ordered AlSe$_{0.5}$S$_{0.5}$ in R3m, No. 160, two-dimensional crystal, N = 3 layers by PBE+D3(BJ) → calculated smallest direct gap 2.418 eV
MoSeTe in P63mc by rSCAN → calculated smallest direct gap 1.310 eV
HfZrS4 in C2/m, sheet, 2 layers by HSE06 → calculated smallest direct gap 1.849 eV
wurtzite Si$_{0.5}$Ge$_{0.5}$ in P6$_{3}$mc, No. 186 by HSE06@PBE → calculated smallest direct gap 1.038 eV
diindium trisulfide in R$\bar{3}$c, No. 167, (10$\bar{1}$1) slab, film thickness 11.0 Å by WC → calculated smallest direct gap 0.799 eV [expt.: bulk In2S3 (β, I41/amd): smallest direct gap = 2.03 eV (300 K, optical)]
Ga4P2AsSb in Cm, (010) surface, 6.0 Å film by PBEsol (remark: doubtful: the gap is so narrow that the bands may be crossed or inverted) → calculated smallest direct gap 0.368 eV
SnBiSbTe$_{4}$ in R3m, No. 160, two-dimensional crystal, N = 2 layers by HSE03 → calculated smallest direct gap 0.602 eV
wurtzite germanium carbide in P6$_{3}$mc, No. 186 by HSE06@PBE → calculated smallest direct gap 3.732 eV
aluminium nitride in F$\bar{4}$3m, No. 216, (110) slab, film thickness 20.1 Å by PBE → calculated smallest direct gap 2.802 eV [expt.: AlN (F-43m): smallest direct gap = 5.93 eV (film, spectroscopic ellipsometry)]
ordered HgS$_{0.5}$Se$_{0.5}$ in P3m1, No. 156, (11$\bar{2}$0) slab, film thickness 6.4 Å by HSEsol → calculated smallest direct gap 2.024 eV
GeSn$_{2}$N$_{4}$ in P2$_{1}$/m, No. 11, (010) slab, film thickness 6.6 Å by vdW-DF-cx → calculated smallest direct gap 0.422 eV
t-hafnium(IV) oxide, (101) slab, film thickness 11.7 Å by PBE → calculated smallest direct gap 4.365 eV [expt.: bulk HfO2 (phase not stated): smallest direct gap = 5.9 eV]
ordered W$_{0.5}$Mo$_{0.5}$SeTe in Pm, No. 6, two-dimensional crystal, N = 3 layers by PBE0@PBE → calculated smallest direct gap 2.153 eV
anatase-type zirconium(IV) oxide in I4$_{1}$/amd, No. 141, (001) slab, film thickness 16.2 Å by HSE06@PBE → calculated smallest direct gap 5.184 eV [expt.: bulk ZrO2 (monoclinic, P21/c): smallest direct gap = 5.3 eV (electron energy loss spectroscopy)]
zirconium disulphide in P2$_{1}$/c, No. 14, (010) slab, film thickness 6.3 Å by PBE0@PBE → calculated smallest direct gap 2.757 eV
yttrium sesquioxide in R$\bar{3}$c, No. 167 by SCAN → calculated smallest direct gap 5.079 eV [expt.: Y2O3 (cubic, Ia-3): band gap = 5.6 eV]